{"formula": "rock-salt HfC", "sg": "Fm-3m", "measured": "formation enthalpy = -230.1 kJ/mol, or -1.192 eV/atom (298 K)", "xc": "LDA", "E_f [eV/atom]": -1.04}
{"formula": "PtPdSe2TeS", "case": "sheet", "xc": "MS2", "remark": "doubtful", "E_vac − E_VBM [eV]": 5.48}
{"formula": "(100) Rh3Ni2 surface", "sg": "C2/m, no. 12", "case": "11.3 Å slab", "xc": "PBE", "surface energy σ [J/m²]": 2.13}
{"formula": "(11-20) MgCdZn2O4 surface", "sg": "P3m1, no. 156", "case": "8.3 Å slab", "xc": "PBEsol", "E_vac − E_VBM [eV]": 5.63}
{"formula": "(110) Al3PN2 surface", "sg": "Cmc2_1, no. 36", "case": "5.0 Å slab", "xc": "PBE0@PBE", "electron affinity χ [eV]": 3.31}
{"formula": "(110) SrB6 surface", "sg": "Pm-3m, no. 221", "case": "8.9 Å slab", "xc": "PET-MAD-S 1.6 (machine-learned potential)", "surface energy σ [J/m²]": 3.25}
{"formula": "WMo3Se2Te6", "sg": "Pm, no. 6", "case": "Bi(Te) (site 5 of 6), 8.33% Bi doping", "xc": "r²SCAN+rVV10", "a-axis lattice constant [Å]": 6.028, "unit-cell parameter b [Å]": 3.479, "unit cell dimension c [Å]": 14.02, "mean distance between the dopant and its 3 nearest neighbours [Å]": 2.870, "atomic volume change ΔΩ/Ω0 [%]": -0.241}
{"formula": "BiSbSTe2", "sg": "R3m, no. 160", "case": "2D sheet, layer count 1", "xc": "PBE+D3(BJ)", "remark": "doubtful", "electron affinity χ [eV]": 4.23}
{"formula": "NiTi2", "case": "slab cut parallel to the (111) plane, thickness of about 10 Å, with substitution of the outermost Ti by W", "xc": "WC", "computed band gap [eV]": 0.00}
{"formula": "Ag3Cu3Sn2", "sg": "Pm, no. 6", "xc": "PBEsol", "E_f [eV/atom]": 0.01}
{"formula": "(010) Sn2Ge3Se2Te3 surface", "sg": "Cm, no. 8", "case": "8.3 Å slab", "xc": "PBEsol", "E_vac − E_VBM [eV]": 4.56}
{"formula": "(010) Sn2PbSi surface", "sg": "P2_1/m, no. 11", "case": "4.4 Å slab", "xc": "r2SCAN", "nearest-neighbor distance averaged over all atoms [Å]": 2.773, "slab thickness between the outermost nuclei [Å]": 2.726, "minimum atomic pair distance r_min [Å]": 2.654}
{"formula": "(001) Cd2P3I surface", "sg": "C2/c, no. 15", "case": "7.4 Å slab", "xc": "PBE", "electron affinity χ [eV]": 4.47}
{"formula": "Al2AsP", "sg": "P-4m2, no. 115", "xc": "revPBE", "computed width of the largest electronic gap close to EF [eV]": 1.329, "computed E_gap (HOMO-LUMO) [eV]": 1.329}
{"formula": "CaZn2Sb2", "sg": "P-3m1", "measured": "volume = 25.50 Å³/atom (diffraction)", "xc": "PBEsol", "cell volume per atom [Å³ per atom]": 24.8}
{"formula": "Si4GeC3", "sg": "P-43m", "xc": "r2SCAN", "remark": "doubtful", "electronic DOS in a window of about ±0.4 eV centered on the Fermi energy [states/eV per atom]": 0.086}